Calculated properties

compound	symmetry	measured	functional	atomic volume [Å3/atom]
nickel(II) niobate (NiNb2O6)	#136	NiNb2O6 (Pbcn): volume 11.16 Å³/atom (diffraction)	r²SCAN	11.3